Computed values

## Pt<sub>6</sub>Si<sub>5</sub> (P2<sub>1</sub>/m), (100) facet
DFT (r2SCAN) results
surface formation energy: 1.52 J m-2

## MgO (F-43m)
r2SCAN+rVV10 results
lattice thermal conductivity along the most conductive direction at 300 K (BTE, r2SCAN): 128.82 W/m-K

## Sc2InAl2 (P4/mbm)
r2SCAN, at 300 K with vibrations results
vibrationally corrected r²SCAN volume at 300 K: 20.53 A^3/atom

## Ca<sub>2</sub>TmSbO<sub>6</sub> (P2<sub>1</sub>/c)
hybrid DFT (HSE06) results
mass per unit volume: 6.05 g/cm³
formation energy ΔE<sub>cp</sub> relative to the most competing phases: -41 meV per atom

## Na<sub>2</sub>ZnGeSe<sub>4</sub> (I-4)
DFT (r2SCAN) results
formation energy from the elements: -0.88 eV per atom

## NaCuSe<sub>2</sub> (Pnnm)
r2SCAN+rVV10 results
shear modulus G: 15 GPa
elastic modulus: 40 GPa

## Zr<sub>6</sub>FeBi<sub>2</sub> (P-62m), (21-30) facet
DFT (r2SCAN) results
surface formation energy: 1.33 J m-2

## Sc<sub>4</sub>SiN<sub>3</sub> (P6<sub>3</sub>/mmc), (10-10) facet
DFT (r2SCAN) results
surface formation energy: 1.48 J m-2

## WRh<sub>3</sub> (P6<sub>3</sub>/mmc), (20-21) facet
DFT (r2SCAN) results
WF: 4.94 eV

## Zr<sub>5</sub>AlPb<sub>2</sub> (I4/mcm), (101) facet
DFT (r2SCAN) results
surface formation energy: 1.57 J m-2

## CsBiO<sub>2</sub> (C2/c)
Boltzmann equation in r2SCAN results
relative coherence contribution to the lattice thermal conductivity at 300 K (BTE, r2SCAN): 10.27 %
κ<sub>L</sub>,max/κ<sub>L</sub>,min at 300 K (r2SCAN, BTE): 3.99
lowest directional κ<sub>L</sub> at 300 K (r2SCAN): 0.581 W/m-K
mean relative phonon linewidth at 300 K (BTE, r2SCAN): 4.72 %
r2SCAN BTE lattice thermal conductivity at 300 K, averaged over x, y and z: 1.35 W/m-K

## KNaTe (Pnma)
DFT (r2SCAN) results
formation energy from the elements: -1.22 eV per atom

## Sc<sub>4</sub>SiTe<sub>3</sub> (Pm-3m)
r2SCAN+rVV10, with independent particles results
imaginary part of the film's refractive index at 365 nm: 1.61
film n at 365 nm: 2.60

## LiBO2 (I-42d)
phonons at Γ and the response to a field (r2SCAN) results
zero-frequency dielectric constant ε(0) given to AMSET: 7.7
effective polar phonon frequency in energy units: 116 meV

## Zn2TeS (P-4m2)
full matrix elements in PBEsol, on HSE06's bands results
μ<sub>n</sub> computed using full matrix elements: 560 cm²/Vs

## Ge2Te3 (R-3m), temperature: 300
Boltzmann equation in r2SCAN+rVV10 results
remark: without scattering by electrons; metallic, and in good metals electrons carry most of the heat; the lattice part leaves out scattering by electrons, so may be too high
r2SCAN BTE lattice thermal conductivity at 300 K, averaged over x, y and z: 1.88 W/m-K
lattice thermal conductivity along the least conductive direction at 300 K (BTE, r2SCAN): 0.67 W/m-K
ratio of the largest to the smallest principal lattice thermal conductivity at 300 K in r2SCAN with van der Waals interactions: 3.71

## chalcopyrite MgSiAs<sub>2</sub>
Boltzmann equation in r2SCAN results
relative coherence contribution to the lattice thermal conductivity at 300 K (BTE, r2SCAN): 0.61 %
κ<sub>L</sub>,max/κ<sub>L</sub>,min at 300 K (r2SCAN, BTE): 1.02
lattice thermal conductivity along the least conductive direction at 300 K (BTE, r2SCAN): 20.99 W/m-K
mean relative phonon linewidth at 300 K (BTE, r2SCAN): 0.53 %
r2SCAN BTE lattice thermal conductivity at 300 K, averaged over x, y and z: 21.14 W/m-K
direction-averaged κ<sub>L</sub> (r2SCAN, 300 K, 50 nm grains): 6.2 W/m-K

## PbCl2-type BaBrCl
PBEsol, with HSE06's band energies results
τ<sub>m</sub> (holes): 4 fs
hole mobility along the highest-mobility axis (full matrix elements): 5 cm²/Vs
magnitude of the thermoelectric power α for hole doping of 10¹⁸ cm⁻³ within that model: 530 μV/K
hole DOS effective mass from the HSE06 band structure: 1.48 m_e
n-type weighted mobility μ<sub>n</sub>(m<sub>d</sub>*/m<sub>0</sub>)^(3/2): 8 cm²/Vs
hole mobility weighted by the density-of-states effective mass to the power 3/2: 7 cm²/Vs

## Zn<sub>8</sub>TeS<sub>7</sub> (F-43m)
hybrid DFT (HSE06) results
theoretical band gap with SOC: 2.30 eV
mass per unit volume: 4.32 g/cm³
formation energy ΔE<sub>cp</sub> relative to the most competing phases: 37 meV per atom

## Sc3Al (P63/mmc)
Meep, on r2SCAN results
ER of the wire-grid polarizer (WGP) at 193 nm: 19.0 dB
WGP transmission T (λ = 193 nm): 31 %

## NbCrSi (P-62m)
DFT (r2SCAN) results
atomic volume: 14.7 A^3/atom

## BaRh<sub>2</sub>Ge<sub>2</sub> (I4/mmm)
DFT (r2SCAN) results
net magnetization: 0.00 μB per atom

## Bi<sub>14</sub>WO<sub>24</sub> (P1)
hybrid DFT (HSE06) results
net magnetization: 0.00 μB per atom

## MgTeO<sub>4</sub> (P2/c)
DFT (r2SCAN) results
mass per unit volume: 5.43 g/cm³
formation energy ΔE<sub>cp</sub> relative to the most competing phases: -54 meV per atom
cohesive energy: 4.33 eV per atom

## TiTa5C6 (C2/m)
DFT (r2SCAN) results
formation energy from the elements: -0.77 eV per atom

## Tm3Os (Pnma)
DFT (PBEsol) results
resistivity of a square wire of width 8 nm at 300 K: 134.8 μΩ·cm

## BaCuSF (P4/nmm)
hybrid DFT (HSE06) results
theoretical E<sub>gap</sub>: 2.83 eV
lab value: band gap 3.2 eV (298 K, bulk sample, undoped)

## KCrV2O7 (P2/c)
r2SCAN+U results
remark: the magnetic order is undecided
maximum local moment m<sub>max</sub>: 2.38 Bohr magnetons
saturation magnetic polarisation J<sub>s</sub>: 0.26 T
energy of the lowest non-ferromagnetic order relative to the ferromagnetic state: 0.0 meV per magnetic atom

## LiFeP (P4/nmm)
DFT (r2SCAN) results
remark: the magnetic order is undecided
maximum local moment m<sub>max</sub>: 0.47 Bohr magnetons
saturation magnetic polarisation J<sub>s</sub>: 0.00 T
absolute DOS spin polarization at E<sub>F</sub>: 0.00 %
energy of the lowest non-ferromagnetic order relative to the ferromagnetic state: -2 meV per magnetic atom

## BaCu<sub>2</sub>O<sub>2</sub> (I4<sub>1</sub>/amd)
hybrid DFT (HSE06) results
theoretical E<sub>gap</sub>: 2.58 eV

## Na<sub>2</sub>Ga<sub>2</sub>GeS<sub>6</sub> (Fdd2)
DFT (r2SCAN) results
theoretical E<sub>gap</sub>: 3.23 eV
lab value: band gap 3.1 eV

## BaLaPd<sub>2</sub>As<sub>2</sub> (P-3m1)
DFT (r2SCAN) results
mass per unit volume: 7.27 g/cm³
formation energy ΔE<sub>cp</sub> relative to the most competing phases: -25 meV per atom
cohesive energy: 4.58 eV per atom
DOS at the Fermi level: 0.26 per eV per atom